First-principles data

At the hybrid DFT (HSE06) level, PdAu₆In intermetallic in No. 69 shows a computed energy band gap of 0.00 eV.
At the DFT (r2SCAN) level, BaSrPt₄GeSb₃ in No. 24 shows a computed energy band gap of 0.00 eV.
At the r2SCAN+rVV10 level, SrCo₂Ga₅ intermetallic in No. 71 shows a computed energy band gap of 0.00 eV.
At the GW (G₀W₀@PBEsol) level, the (100) surface of MgSbSe2I in C2/m (13.2 Å film) shows a computed energy band gap of 1.94 eV.
At the hybrid DFT (HSE06) level, the (10-10) surface of TaIrCo in P63/mmc (11.0 Å film) shows a computed energy band gap of 0.00 eV.
At the HISS level, a (110)-oriented surface of RhAg₃Zn₄ intermetallic in No. 123 (d_slab = 4.3 Å) shows a computed energy band gap of 0.00 eV.
At the BEEF-vdW level, a (001)-oriented surface of TaNb₂Ge₆ (tantalum niobium germanide) in No. 21 (d_slab = 13.5 Å) shows a computed energy band gap of 0.00 eV.
According to MS0, W₄B₃ (tungsten boride) in No. 12 has a computed energy band gap of 0.00 eV.
At the HISS level, a (101̄0)-oriented surface of Au₂Sn₃ intermetallic in No. 167 (d_slab = 8.4 Å) shows a computed energy band gap of 0.00 eV.
According to DFT (r2SCAN), the (010) surface of HfNb2P in Cmcm (14.7 Å film) has a computed energy band gap of 0.00 eV.
According to DFT (PBEsol), a (001)-oriented film of Au₂Cu₃ intermetallic (thickness: approx. 15 Å) has a computed energy band gap of 0.00 eV.
According to hybrid DFT (HSE06), LiFe₂P₂ (lithium iron phosphide) in No. 69 has a computed energy band gap of 0.00 eV.
According to DFT (PBEsol), TiPt4Au4 in Cm has a computed energy band gap of 0.00 eV.
At the hybrid DFT (HSE06) level, a (100)-oriented surface of MoP₂ (molybdenum phosphide) in No. 36 (d_slab = 6.2 Å) shows a computed energy band gap of 0.00 eV. Experiment gives bulk MoP2 (orthorhombic Cmc21) a band gap of 0 eV (metallic, no gap).
According to hybrid DFT (HSE06), a (112̄0)-oriented surface of Mo₂CoNi₂Si₄ (molybdenum cobalt nickel silicide) in No. 164 (d_slab = 3.8 Å) has a computed energy band gap of 0.00 eV.
According to hybrid DFT (HSE06), Cd₂Sn₂As₃Sb in No. 1 has a computed energy band gap of 0.15 eV.
According to hybrid DFT (HSE06), the (010) surface of YTaN2O in Pmc21 (18.4 Å film) has a computed energy band gap of 3.30 eV. Experimentally, bulk YTaN2O (alloy, Pnma) has a band gap of 2.1 eV (diffuse reflectance).
At the hybrid DFT (HSE06) level, CeOs₂Si₂ (cerium osmium silicide) in No. 139 shows a computed energy band gap of 0.00 eV.
At the DFT (PBEsol) level, a (100)-oriented film of LaCoPO (thickness of about 10 Å, with substitution of the outermost La by Y) shows a computed energy band gap of 0.00 eV.
At the hybrid DFT (HSE06) level, a (001)-oriented surface of Hf₂CuGe₂ (hafnium copper germanide) in No. 12 (d_slab = 8.6 Å) shows a computed energy band gap of 0.00 eV.
At the PBEsol+DMFT level, a sheet of MnTe2S6 in C2/m (1 layer) shows a computed energy band gap of 0.60 eV.
According to sX-LDA, a (100)-oriented film of SrS₃ (strontium sulfide) (thickness: approx. 13 Å) has a computed energy band gap of 1.91 eV.
At the hybrid DFT (HSE06) level, KLiAg2I4 in I222 shows a computed energy band gap of 2.65 eV.
At the DFT (PBEsol) level, BaAs₃ (barium arsenide) in No. 12 shows a computed energy band gap of 0.18 eV.